BaAuBiSe3 in P21/m by PBEsol → θ_D from elastic constants 176.6 K
lithium uranium oxide Li6UO6 in R-3m, (10-11)-oriented surface, film 5.2 angstroms in thickness by HSE06 → VBM depth below vacuum 5.67 eV
Y2TaNbO8 in Cm, V substituting for Ta, 1 in 4 by MGGAC → calculated max. energy gap near E_F 3.391 eV, calculated energy separation between the highest filled and lowest empty states 3.391 eV
scandium selenide Sc2Se3 in P-3m1 by r²SCAN+D3(BJ) → electron effective mass m* 0.59 m₀
Ge3Si2C in P3m1 by PET-MAD-S 1.6 (machine-learned potential) → formation energy from the elements 0.39 eV atom⁻¹
intermetallic CaPd4Al6 in P-6m2 by WC → density of states within about 0.4 eV of the Fermi energy 0.349 states/eV per atom
Li2SrCaMg2Si2N6 in C2 by PBEsol → calculated bandgap 2.96 eV
clinopyroxene MgGeO3 in C2/c, Sn replacing Ge (SnGe), 1 of 8 replaced by PBEsol → calculated max. energy gap near E_F 2.326 eV, calculated energy separation between the highest filled and lowest empty states 2.326 eV; vs expt.: undoped MgGeO3 (Pbca): optical gap 5.68 eV (polycrystal, 295 K, diffuse reflectance)
intermetallic Zr3Ga5 in Cmcm by r²SCAN → V/N 17.7 Å^3/atom
gallium sulfide GaS in R-3m, Cu replacing Ga (CuGa), 1 of 14 replaced by HSE06+D3(BJ) → substitution energy 1.98 eV
magnesium chromium gallium sulfide Mg2Cr3GaS8 in R-3m by HSE06 (remark: not the ground state) → calculated max. energy gap near E_F 1.934 eV, calculated energy separation between the highest filled and lowest empty states 1.934 eV, largest single-site spin moment (m_max) 3.059 μB
InVO4-I, Cu replacing In (Cu(In)) (site 1 of 2), 1 of 4 replaced by DD-r²SCANH → calculated energy separation between the highest filled and lowest empty states 2.945 eV, total spin magnetic moment of the cell 2 μB, largest single-site spin moment (m_max) 1.196 μB